Q: What does GGA-PBEsol give for ordered Cd0.8Mg0.2S0.6Te0.4 [R3m]?
A: The theoretical electronic band gap is 0.00 eV.

Task: estimate the r²SCAN result for SrCu4P2 [R-3m] (remark: without LO-TO splitting).
Answer: top zone-centre optical mode 297 cm⁻¹

Task: estimate the DD-r2SCANH result for Cd2HgS3 [Cmc21].
Answer: theoretical minimum direct band gap 1.931 eV

Q: What does TPSS give for Sr2AsBr [R-3m] (under biaxial strain of +2.4% in the (0001) plane)?
A: The strain-induced change in total energy is 7.296 meV per atom and the mean in-plane stress (negative in compression) is 1.414 GPa.

Q: What does GGA-PBEsol give for HfPtNiGa [P-6m2]?
A: The resistivity ρ at 300 K is 22.7 μΩ-cm.

Task: estimate the r²SCAN result for wurtsalt ZnZrN2 (under 5 GPa pressure).
Answer: a 3.256 Å, lattice parameter c 5.235 Å, mass per unit volume 6.379 g/cc, average nearest-neighbor distance 2.020 Å, d_min(N–first shell) 1.921 Å and longest N–neighbour distance in the first coordination sphere 2.318 Å

Q: What does HSE give for TiPt5 [Cmmm]?
A: The bulk modulus B0 is 262 GPa.

Task: estimate the GGA-PBEsol result for Ba2Sr2InGa3Al4 [I4mm].
Answer: theoretical electronic band gap 0.00 eV

Q: What does WC give for Cd3N [P-6m2]?
A: The density of states N(E) averaged over approximately EF ± 0.2 eV is 0.534 states/eV per atom and the average vF is 4.729 10⁵ m/s.

Task: estimate the HISS result for Tl4AsBi3 [P-43m] (remark: without LO-TO splitting).
Answer: top zone-centre optical mode 166 cm⁻¹

Task: estimate the GGA-PBEsol result for Mg2LiNi [P4/mmm].
Answer: resistivity ρ at 300 K 13.9 μΩ-cm

Q: What does r2SCAN+D4 give for Si2CN4 [Aea2] (under biaxial strain of -0.5% in the (001) plane)?
A: The volume per atom is 13.0 Å³ per atom.

Q: What does r2SCAN+rVV10 give for Na3MnH6 [R-3] (under biaxial strain of -2.4% in the (11-20) plane)?
A: The magnetic moment is 0.20 μ_B/atom.

Task: estimate the r²SCAN result for SrIr3Ga2 [P6/mmm].
Answer: direction-averaged Drude plasma frequency 5.688 eV, Drude ħω_p (ab-plane component) 4.014 eV, free-carrier plasma energy in the c direction 8.052 eV, product of resistivity and electron mean free path, averaged over directions 11.12 10⁻¹⁶ Ω m², (ρλ)_ab 16.02 10⁻¹⁶ Ω m² and ρ0 × λ (∥ c) 6.901 10⁻¹⁶ Ω m²

Task: estimate the rSCAN result for PtAuIn2 [P-3m1].
Answer: volume per atom 21.5 Å³ per atom

In the lab, InBiS3 (Pnma) shows a band gap of 1.3 eV (film, 500 nm, optical absorption).
Task: estimate the HSE06+D3(BJ) result for InBiS3 [C2/m].
Answer: theoretical minimum direct band gap 2.180 eV

Q: What does GGA-PBEsol give for YNi2Si2 [I4/mmm] (under biaxial strain of +1% in the (110) plane) (remark: without LO-TO splitting)?
A: The top zone-centre optical mode is 385 cm⁻¹.

Task: estimate the PET-OMAD-S (machine-learned potential) result for ordered Hg0.75Zn0.25Se0.25Te0.75 [Pmm2] ((001) biaxial strain, ε∥ = +2.4%, ε⊥ = 0) (remark: without LO-TO splitting).
Answer: top zone-centre optical mode 165 cm⁻¹

Q: What does GGA-PBEsol give for Cu3BiTe4 [C2/m]?
A: The theoretical electronic band gap is 0.00 eV.

Task: estimate the r²SCAN result for Ca2AuP [Fm-3m].
Answer: effective mass of electrons 0.17 m0

Q: What does PET-OMat-S (machine-learned potential) give for Pd2Ni3In3 [P-62m]?
A: The min. optical phonon freq. at Γ (imag. as negative) is 58.42 cm⁻¹.

Task: estimate the GGA-PBEsol result for pyrite-type lead(IV) oxide (strained +3% in shear between [110] and [001]).
Answer: strain-induced change in total energy 2.461 meV per atom and τ 2.034 GPa

Task: estimate the optB88-vdW result for CH3Cl [Cmc21] (under 6 GPa pressure).
Answer: theoretical electronic band gap 5.12 eV

Q: What does GGA-PBEsol give for In3PAs2 [Cmc21] (remark: without LO-TO splitting)?
A: The top zone-centre optical mode is 315 cm⁻¹.